In the lab, unstrained Y2GeO5 (phase not stated) shows a density of 4.83 g/cm³. According to r2SCAN, Y₂GeO₅ [Cmc2₁] (+2% biaxial strain in the (001) plane) has an a-axis lattice constant of 15.15 Å, a b-axis length of 5.580 Å, a c lattice constant of 5.219 Å, a theoretical density of 4.973 g cm⁻³, a mean nearest-neighbour (NN) spacing of 1.968 Å and a minimum distance from Y to its nearest neighbors of 2.186 Å.
Experiment gives MnS (α, cubic, Fm-3m) a density of 4 g/cm³ (298 K). According to PBEsol, MnS [Cmc2₁] has an a-axis lattice constant of 3.813 Å, a b-axis length of 6.411 Å, a c lattice constant of 6.319 Å, a theoretical density of 3.741 g cm⁻³ and a mean nearest-neighbour (NN) spacing of 2.314 Å.
According to r2SCAN, Li2TlAlSe4 [I-4] (-3% biaxial strain in the (001) plane) has an a-axis lattice constant of 5.769 Å, a c lattice constant of 11.81 Å, a theoretical density of 4.741 g cm⁻³, a mean nearest-neighbour (NN) spacing of 2.456 Å, a minimum distance from Li to its nearest neighbors of 2.505 Å and a maximum distance from Li to its first-shell neighbors of 2.525 Å.
At the r2SCAN level, ZnMg₂O₃ [Immm] shows an a-axis lattice constant of 2.989 Å, a b-axis length of 4.221 Å, a c lattice constant of 8.958 Å, a theoretical density of 4.760 g cm⁻³, a mean nearest-neighbour (NN) spacing of 2.096 Å and a minimum distance from Mg to its nearest neighbors of 2.089 Å.
According to r2SCAN, Al₄InAsSb₄ [R3m] (+1.5% uniaxial strain along [11-20]) has an a-axis lattice constant of 4.353 Å, a c lattice constant of 53.23 Å, a theoretical density of 4.433 g cm⁻³, a mean nearest-neighbour (NN) spacing of 2.629 Å, a minimum distance from Sb to its nearest neighbors of 2.656 Å and a maximum distance from Sb to its first-shell neighbors of 2.820 Å.
According to r2SCAN+D3(BJ), SnZrTiS₆ [Cm] (-1.6% biaxial strain in the (001) plane) has an a-axis lattice constant of 12.98 Å, a b-axis length of 3.525 Å, a c lattice constant of 8.749 Å, a theoretical density of 3.873 g cm⁻³, a mean nearest-neighbour (NN) spacing of 2.463 Å and a minimum distance from Sn to its nearest neighbors of 2.512 Å.
At the r2SCAN level, InCa₃O [Pm3̄m] shows an a-axis lattice constant of 4.871 Å, a theoretical density of 3.607 g cm⁻³ and a mean nearest-neighbour (NN) spacing of 2.637 Å.
Experiment gives unstrained FeSi2 (Cmce) a density of 5.06 g/cm³ (X-ray). Experiment gives unstrained FeSi2 (γ, cubic CaF2 type, Fm-3m) a = 5.43 Å (metastable phase). According to r2SCAN, FeSi2 [Fm-3m] (+0.5% biaxial strain in the (111) plane) has an a-axis lattice constant of 5.351 Å, a theoretical density of 4.857 g cm⁻³, a mean nearest-neighbour (NN) spacing of 2.314 Å, a minimum distance from Fe to its nearest neighbors of 2.314 Å, a maximum distance from Fe to its first-shell neighbors of 2.318 Å and an out-of-plane strain normal to (111) of -0.585 %.
At the r2SCAN level, GaPd₂Y [P6₃/mmc] (at 9 GPa) shows an a-axis lattice constant of 4.284 Å, a c lattice constant of 8.759 Å, a theoretical density of 8.861 g cm⁻³, a mean nearest-neighbour (NN) spacing of 2.651 Å and a ⟨d⟩ from the Ga site to its 6 NNs of 2.574 Å.
According to r2SCAN, Cd₂OS [P3m1] (at 1 GPa) has an a-axis lattice constant of 3.841 Å, a c lattice constant of 6.332 Å, a theoretical density of 5.602 g cm⁻³ and a mean nearest-neighbour (NN) spacing of 2.276 Å.
At the r2SCAN+rVV10 level, TiSnS₂Se₂ [P3m1] (at 4 GPa) shows an a-axis lattice constant of 3.572 Å, a c lattice constant of 22.75 Å, a theoretical density of 5.136 g cm⁻³, a mean nearest-neighbour (NN) spacing of 2.521 Å, a minimum distance from S to its nearest neighbors of 2.421 Å and a maximum distance from S to its first-shell neighbors of 2.542 Å.
At the r2SCAN level, RhKTe₂ [R3̄m] shows an a-axis lattice constant of 4.107 Å, a c lattice constant of 23.15 Å, a theoretical density of 5.853 g cm⁻³ and a mean nearest-neighbour (NN) spacing of 2.899 Å.
Experiment gives ZnAl2Se4 (chalcopyrite type, I-4) a density of 4.37 g/cm³. At the r2SCAN level, ZnAl2Se4 [P-42m] shows an a-axis lattice constant of 5.445 Å, a c lattice constant of 5.640 Å, a theoretical density of 4.322 g cm⁻³, a mean nearest-neighbour (NN) spacing of 2.416 Å and a shortest interatomic distance involving Zn of 2.460 Å.
When CrBaF6 (R-3m) is measured, a = 7.328, c = 7.137 Å. At the r2SCAN level, CrBaF₆ [R3̄m] shows an a-axis lattice constant of 7.354 Å, a c lattice constant of 7.103 Å, a theoretical density of 4.542 g cm⁻³, a mean nearest-neighbour (NN) spacing of 1.945 Å, a minimum distance from Cr to its nearest neighbors of 1.826 Å and a maximum distance from Cr to its first-shell neighbors of 1.826 Å.
According to HSE06, Ca₈N₂P₂TeSe [Amm2] has an a-axis lattice constant of 6.593 Å, a b-axis length of 6.582 Å, a c lattice constant of 15.15 Å, a theoretical density of 3.118 g cm⁻³ and a mean nearest-neighbour (NN) spacing of 2.552 Å.
Experimentally, Ni3Al (Pm-3m) has a = 3.57 Å (γ') and a density of 7.293 g/cm³ (X-ray). According to r2SCAN, gamma′-Ni3Al [Pm-3m] has an a-axis lattice constant of 3.526 Å, a theoretical density of 7.690 g cm⁻³, a mean nearest-neighbour (NN) spacing of 2.494 Å and an average distance from Ni to its 12 nearest neighbors of 2.494 Å.
According to r2SCAN, Fe₃VTa₂ [R3̄m] (remark: doubtful) has an a-axis lattice constant of 4.903 Å, a c lattice constant of 11.89 Å, a theoretical density of 11.68 g cm⁻³, a mean nearest-neighbour (NN) spacing of 2.571 Å and an average distance from Fe to its 12 nearest neighbors of 2.655 Å.
At the r2SCAN level, PbCs₂Br₃I [I4mm] shows an a-axis lattice constant of 5.912 Å, a c lattice constant of 18.79 Å, a theoretical density of 4.246 g cm⁻³, a mean nearest-neighbour (NN) spacing of 3.218 Å and a mean Br NN distance of 2.959 Å.
At the r2SCAN level, AlAu₂Mg [P4/mmm] shows an a-axis lattice constant of 4.459 Å, a c lattice constant of 3.348 Å, a theoretical density of 11.11 g cm⁻³ and a mean nearest-neighbour (NN) spacing of 2.788 Å.
Measurements on unstrained Y2In (P63/mmc) find a = 5.37, c = 6.79 Å (diffraction). At the r2SCAN level, Y2In [P63/mmc] (+1.2% uniaxial strain along [1-100]) shows an a-axis lattice constant of 5.430 Å, a c lattice constant of 6.769 Å, a theoretical density of 5.679 g cm⁻³, a mean nearest-neighbour (NN) spacing of 3.204 Å, a minimum distance from Y to its nearest neighbors of 3.113 Å and a maximum distance from Y to its first-shell neighbors of 3.604 Å.
According to r2SCAN, Ge₃Si [P3m1] has an a-axis lattice constant of 3.959 Å, a c lattice constant of 13.01 Å, a theoretical density of 4.627 g cm⁻³ and a mean nearest-neighbour (NN) spacing of 2.422 Å.
At the r2SCAN level, Cu₆NiPt [P4/mmm] shows an a-axis lattice constant of 3.635 Å, a c lattice constant of 7.166 Å, a theoretical density of 11.14 g cm⁻³ and a mean nearest-neighbour (NN) spacing of 2.514 Å.
According to r2SCAN, ScMg₄Sr [F4̄3m] has an a-axis lattice constant of 8.649 Å, a theoretical density of 2.359 g cm⁻³, a mean nearest-neighbour (NN) spacing of 3.215 Å, a minimum distance from Sc to its nearest neighbors of 3.583 Å and a maximum distance from Sc to its first-shell neighbors of 3.745 Å.
At the r2SCAN level, PdSr₃Ba₂ [Immm] shows an a-axis lattice constant of 4.502 Å, a b-axis length of 6.046 Å, a c lattice constant of 22.52 Å, a theoretical density of 3.489 g cm⁻³, a mean nearest-neighbour (NN) spacing of 3.489 Å and a minimum distance from Ba to its nearest neighbors of 4.400 Å.
Experimentally, BiO2 (C2/c) has a = 12.367, b = 5.118, c = 5.567 Å (powder diffraction, on the paper's own axes). According to r2SCAN, BiO₂ [C2/c] (+2% uniaxial strain along [001]) has an a-axis lattice constant of 12.40 Å, a b-axis length of 5.119 Å, a c lattice constant of 5.719 Å, a theoretical density of 9.196 g cm⁻³, a mean nearest-neighbour (NN) spacing of 2.110 Å and a minimum distance from O to its nearest neighbors of 2.090 Å.
According to r2SCAN, Ti6Al3C2N [Cm] (-2.4% biaxial strain in the (010) plane) has an a-axis lattice constant of 5.115 Å, a b-axis length of 9.188 Å, a c lattice constant of 6.903 Å, a theoretical density of 4.291 g cm⁻³, a mean nearest-neighbour (NN) spacing of 2.239 Å and a minimum distance from C to its nearest neighbors of 2.055 Å.
According to PBEsol, InAuTe₄ [C2/m] (-3% biaxial strain in the (001) plane) has an a-axis lattice constant of 12.52 Å, a b-axis length of 4.093 Å and a mean nearest-neighbour (NN) spacing of 2.789 Å.
At the r2SCAN level, Mg3Ga2O6 [R3m] shows an a-axis lattice constant of 3.216 Å, a c lattice constant of 40.67 Å, a theoretical density of 4.218 g cm⁻³ and a mean nearest-neighbour (NN) spacing of 1.950 Å.
As measured, unstrained VSe2 (CdI2 type, P-3m1) has a = 3.353, c = 6.101 Å. At the r2SCAN+D3(BJ) level, 1T-VSe₂ (+2% uniaxial strain along [0001]) shows an a-axis lattice constant of 3.394 Å, a c lattice constant of 6.202 Å, a theoretical density of 5.606 g cm⁻³, a mean nearest-neighbour (NN) spacing of 2.490 Å, a minimum distance from V to its nearest neighbors of 2.490 Å and a maximum distance from V to its first-shell neighbors of 2.490 Å.
At the r2SCAN level, Ti3NiPd2Ge3 [Amm2] shows an a-axis lattice constant of 3.726 Å, a b-axis length of 11.31 Å, a c lattice constant of 6.377 Å, a theoretical density of 7.825 g cm⁻³, a mean nearest-neighbour (NN) spacing of 2.481 Å and a minimum distance from Pd to its nearest neighbors of 2.478 Å.
At the r2SCAN level, NiIrMnV [Pmmm] (-1% uniaxial strain along [100]) (remark: doubtful) shows an a-axis lattice constant of 3.668 Å, a b-axis length of 3.636 Å, a c lattice constant of 3.821 Å, a theoretical density of 11.63 g cm⁻³, a mean nearest-neighbour (NN) spacing of 2.582 Å and a minimum distance from Ir to its nearest neighbors of 2.582 Å.
At the r2SCAN level, GaInB₂Sb₄ [Amm2] shows an a-axis lattice constant of 4.045 Å, a b-axis length of 8.105 Å, a c lattice constant of 12.00 Å, a theoretical density of 5.853 g cm⁻³ and a mean nearest-neighbour (NN) spacing of 2.444 Å.